We ran HSE06 on CaPbTe₂ (R3̄m) and found that its calculated E_gap is 2.04 eV.

When Rb₂CrO₃ (Cmce) is calculated with HSE06, the calculated E_gap is 3.28 eV.

When DyTaO4 (P-1) is calculated with HSE06 (remark: 4f levels left out), the calculated E_gap is 5.34 eV.

We ran r2SCAN0 on ν-DyBO₃ (remark: 4f levels left out) and found that its calculated E_gap is 8.48 eV.

We ran r2SCAN on CaHo6Se8 (Fm-3m) (remark: 4f levels left out) and found that its calculated E_gap is 0.00 eV.

We ran HSE06 on BeHgSi₂Sb₄ (I4̄) and found that its calculated E_gap is 0.92 eV.

We ran DD-r2SCANH with spin-orbit coupling on B1 BaO and found that its calculated E_gap is 4.29 eV. When it is measured, the band gap is 3.95 eV.

We ran OFR2 on Fe3Ir (P4/mmm) and found that its calculated E_gap is 0.00 eV.

We ran HSE06 with spin-orbit coupling on Zr3N4 (Pnma) and found that its calculated E_gap is 1.97 eV. In experiments on it, the band gap is 1.8 eV (optical absorption).

When RbCu₅S₃ (Pmma) is calculated with HSE06, the calculated E_gap is 1.12 eV.

When GaCr₄Te₈ (F4̄3m) is calculated with HSE06, the calculated E_gap is 0.00 eV.

When BaCu₄O₄ (P4/nbm) is calculated with r2SCAN, the calculated E_gap is 0.00 eV.

We ran DD-RSH-CAM with spin-orbit coupling on BiAl(BO₃)₂ (R3̄) and found that its calculated E_gap is 5.75 eV.

We ran DD-r2SCANH with spin-orbit coupling on ZnO and found that its calculated E_gap is 3.32 eV. Measurements on it find a band gap of 3.2 eV (300 K).

When Cu₈GeS₆ (Pna2₁) is calculated with TASK, the calculated E_gap is 1.54 eV.

When Ba2CuGeSi2 (Imm2) is calculated with r2SCAN+rVV10, the calculated E_gap is 0.00 eV.

We ran HSE06 on Ca₂W₃O₈ (Cm) and found that its calculated E_gap is 2.00 eV.

We ran r2SCAN on ordered CdGe₀.₅Si₀.₅P₂ (I4̄) and found that its calculated E_gap is 1.62 eV.

When V₅S₈ (C2/m) is calculated with HSE06, the calculated E_gap is 0.98 eV.

We ran r2SCANh on Ga3O3(PO4) (R3m) and found that its calculated E_gap is 5.26 eV.

When Rb3SiS3 (C2/m) is calculated with HSE06, the calculated E_gap is 3.57 eV.

We ran r2SCAN+rVV10 on Ge₃WO₆ (C2/c) and found that its calculated E_gap is 2.68 eV.

When BaTeS₃ (Pnma) is calculated with HSE06, the calculated E_gap is 2.68 eV.

When TlCuZrTe3 (Cmcm) is calculated with HSE06, the calculated E_gap is 0.29 eV.

When ScAsO₃ (Pnma) is calculated with HSE06, the calculated E_gap is 3.21 eV.

When MgFe₃Cr₈O₁₆ (P4̄m2) is calculated with r2SCAN+U, the calculated E_gap is 2.01 eV.

We ran r2SCAN on LaNi₂In₂ (P4/nmm) and found that its calculated E_gap is 0.00 eV.

We ran HSE06 on LaCoN₃ (P2₁/c) and found that its calculated E_gap is 0.96 eV.

We ran an optimally tuned hybrid on BeCN₂ (I4̄m2) and found that its calculated E_gap is 6.27 eV.

When BaSiO₃ (R3̄m) is calculated with HSE06, the calculated E_gap is 5.42 eV.

When Zn₃Te₂Se (Cc) is calculated with HSE06, the calculated E_gap is 2.22 eV.

We ran HSE06 on Rb₂Pd₃S₄ (Fddd) and found that its calculated E_gap is 2.28 eV.